DFT results

tetragonal Ti₄C₅ (I4/m) by r²SCAN → volume 11.2 Å³/atom
ilmenite-type zinc tin trioxide by HSE06 → volume 11.4 Å³/atom
tetragonal ordered Cs₀.₅Li₀.₅Cl (P4/nmm) by PBEsol → volume 27.4 Å³/atom
BaSrIn2Al2 (P4mm) by HSE06 → volume 30.2 Å³/atom
orthorhombic AlGa₂NP₂ (Imm2), at 4 gigapascals by PBEsol → volume 16.0 Å³/atom
rhombohedral AuRb₂F (R3̄m) by r²SCAN → volume 30.3 Å³/atom
hexagonal ZnCdMgTe₃ (P6₃mc) by r2SCAN+rVV10 → volume 32.0 Å³/atom
tetragonal Ta₂ZrTiSi₂ (I4mm) by HSE06 → volume 17.3 Å³/atom
Na4Cl3Br (Pm-3m) by r²SCAN → volume 23.2 Å³/atom
cubic stannic sulfide (Fd3̄m), uniaxial strain ε = -2.4% along [001] by PBEsol → volume 23.0 Å³/atom
monoclinic ordered Sn₀.₄Si₀.₆ (C2/m) by GFN1-xTB (tight binding) → volume 25.3 Å³/atom
monoclinic Ir₃Si₂ (C2/m) by MACE-MPA-0 (machine-learned potential) → volume 14.4 Å³/atom
rhombohedral PbZnO₃ (R3̄) by r2SCAN+rVV10 → volume 12.1 Å³/atom
tetragonal ScBaAs (P4/nmm) by HSE06 → volume 33.6 Å³/atom
tetragonal GaLaSiN (P4/nmm) by HISS → volume 17.6 Å³/atom
CaRhN (P4/mmm) by SevenNet-l3i5 (machine-learned potential) → volume 16.3 Å³/atom
Hg4ZnSe2Te3 (R3m), -3% biaxial strain in the (11-20) plane by LC-ωPBE+SOC → volume 28.7 Å³/atom
monoclinic Sn₂Cd₂AsSb₃ (C2), uniaxial strain ε = +3% along [100] by r²SCAN → volume 33.6 Å³/atom
tetragonal AlB₃N₄ (P4̄m2) by PBEsol → volume 6.9 Å³/atom
tetragonal Th₄N₄Br₃Cl (I4mm) by r²SCAN → volume 21.3 Å³/atom
VPd3Cu2 (P4/mmm) by HISS+SOC → volume 13.8 Å³/atom
InGa2Al3Sb6 (P3m1), +2% biaxial strain in the (11-20) plane by LDA → volume 29.9 Å³/atom
Ni2CuAl (I4/mmm), +1% biaxial strain in the (001) plane by HSE06 → volume 11.4 Å³/atom
Ga3Al3P2Bi4 (P3m1) by PBEsol → volume 27.6 Å³/atom
A15 niobium stannide by PET-OMat-S (machine-learned potential) → volume 18.9 Å³/atom [experimental value: volume 18.64 Å³/atom (diffraction)]
trigonal Zn₄Cd₂S₃Te₃ (P3m1) by SG4 → volume 25.3 Å³/atom
chalcopyrite CuInS2 (I-42d) by r²SCAN → volume 21.2 Å³/atom [experimental value: volume 21.20 Å³/atom (diffraction)]
monoclinic Pb₂Zn₂SeS₃ (Pm) by OFR2 → volume 24.1 Å³/atom
triclinic GaHg₂CuTeSe₂S (P1) by HSE06 → volume 26.1 Å³/atom
orthorhombic Ga₂ZnMgBa (F222) by PBEsol → volume 23.0 Å³/atom
MgNbVO2F8 (Cm), +3.6% uniaxial strain along [100] by BEEF-vdW → volume 16.2 Å³/atom
hexagonal NbTaCN (P6₃mc) by MS1 → volume 11.1 Å³/atom